Computed values

| Formula | Symmetry | System | Theory | Atomic volume [Å3/atom] | expt. |
|---|---|---|---|---|---|
| Cu6PbGa | Pmm2 | - | DFT-PBE | 14.6 | - |
| HgAl2Te4 | I-4, No. 82 | under 2 GPa | optB88-vdW | 31.7 | - |
| WSeTe | P-6m2, No. 187 | - | DFT (LDA) | 21.9 | - |
| SnSiO4 | Cmmm | -2% biaxial strain in the (001) plane | SevenNet-l3i5 (machine-learned potential) | 9.9 | - |
| BeCu2SiC2 | P-6m2, No. 187 | - | rev-vdW-DF2 | 10.6 | - |
| PbSn4Te5 | I4/mmm, No. 139 | - | DFT-PBEsol | 31.6 | - |
| Ag | Im-3m | - | MACE-MPA-0 (machine-learned potential) | 18.3 | Ag (Fm-3m): volume 17.05 Å³/atom (293 K, diffraction) |
| Cu2SeSO8 | Amm2 | -2% biaxial strain in the (001) plane | PET-OMat-S+D3(BJ) (machine-learned potential) | 11.4 | - |
| TaN (tantalum nitride) | P63mc, No. 186 | - | DFT-PBEsol | 12.7 | TaN (P6/mmm): volume 11.31 Å³/atom (diffraction) |
| InHF2 | P4/mmm, No. 123 | (001)-plane biaxial strain: -0.8% | PET-OMAD-S+D3(BJ) (machine-learned potential) | 16.0 | - |
| Nb2CoCu | P4/mmm | - | DFT-PBEsol | 14.4 | - |
| Pb5SSe2Te2 | Imm2, No. 44 | - | DFT-PBEsol | 29.9 | - |